Calculated properties

r2SCAN run on Mg2AuGa2 in C2/m, #12, substitutional Al impurity at the Mg site (9-fold site), on 1 of 12 sublattice sites finished: substitution energy = 0.6 eV
HSE06 run on Ca3MgIn4 in P4/mmm, (110) surface, 5.3 Å film finished: calculated band gap = 0.0 eV
HSE06 run on CrPd14Ag in P4/mmm, #123, neutral interstitial B, 32 atoms per supercell finished: density of states within about 0.4 eV of the Fermi level = 0.552 states/eV per atom, spin polarisation near the Fermi level = 46.62 %, net spin moment of the cell = 1.595 μB, largest spin moment on one atom = 3.554 μB
HSE06 run on Sc7AlN8 in P2/m, #10, neutral Sc vacancy (site 3 of 5), 32 atoms per supercell finished: calculated widest gap near the Fermi level = 0.623 eV, calculated gap between filled and empty levels = 0.000 eV, largest spin moment on one atom = 0.460 μB
PBEsol run on Au2In2SnBi in R3m, #160 finished: density of states within about 0.4 eV of the Fermi level = 0.402 states/eV per atom
HSE06 run on geikielite (MgTiO3) in R-3 finished: volume = 10 Å³/atom [experiment: volume 10.25 Å³/atom (diffraction)]
r²SCAN+D3(BJ)-ATM run on (11-20) MgZn2O3 surface in P-3m1, #164, 9.0 Å thick layer finished: ionization potential = 5.1 eV
AM05 run on Mo3Cu4Al4 in Cm, #8, substitutional Au impurity at the Cu site (site 4 of 4), on 1 of 12 sublattice sites (remark: doubtful: it includes the strain energy of another functional's geometry) finished: substitution energy = 0.1 eV